Simulation summary

| compound | space group | experiment | method | remark | formation energy per atom [eV per atom] |
|---|---|---|---|---|---|
| B2 CuZn | - | formation enthalpy = -23 kJ/mol | DFT-r2SCAN | - | -0.10 |
| gamma-TiCu | P4/nmm, No. 129 | formation enthalpy = -22.25 kJ/mol (calorimetry) | DFT-PBE | - | -0.15 |
| zirconium niobium nitride (ZrNbN) | P3m1, No. 156 | - | DFT-PBEsol | - | -1.15 |
| scandium indium nitride (ScInN2) | P3m1, No. 156 | - | PET-OMAD-S (machine-learned potential) | - | -0.89 |
| normal spinel magnesium aluminate | - | formation enthalpy = -2310.4 kJ/mol (298 K) | LAK | doubtful: it includes the strain energy of another functional's geometry | -3.30 |
| calcium iridium silicide (CaIrSi3) | I4mm, No. 107 | - | PW91 | doubtful: it includes the strain energy of another functional's geometry | -0.64 |
| rubidium sulfide (RbS2) | I4/mmm, No. 139 | - | revPBE | doubtful: it includes the strain energy of another functional's geometry | -0.42 |
| TaGeC2 | R3m | - | optB88-vdW | doubtful: it includes the strain energy of another functional's geometry | 0.31 |
| indium gallium phosphide (InGaP2) | R-3m, No. 166 | - | DFT-PBEsol | - | -0.04 |
| yttrium scandium indium nitride (YScInN3) | P3m1, No. 156 | - | DFT (LDA) | doubtful: it includes the strain energy of another functional's geometry | -1.49 |
| TaTiC2 | P-4m2 | - | DFT-PBEsol | - | -0.15 |
| Rh-Pt-Ni-Al compound RhPtNiAl3 | P4mm, No. 99 | - | DFT-PBE | doubtful: it includes the strain energy of another functional's geometry | -0.86 |
| copper gallium sulfide | R-3m, No. 166 | - | DFT-r2SCAN | - | -0.49 |
| Ti-Cu-Al compound Ti2CuAl | I4/mmm, No. 139 | - | DFT-PBEsol | - | -0.26 |
| La-Cu compound LaCu2 | P6/mmm, No. 191 | - | DFT-PBE | - | -0.22 |
| W2BSi | P-6m2, No. 187 | - | DFT-PBEsol | - | -0.10 |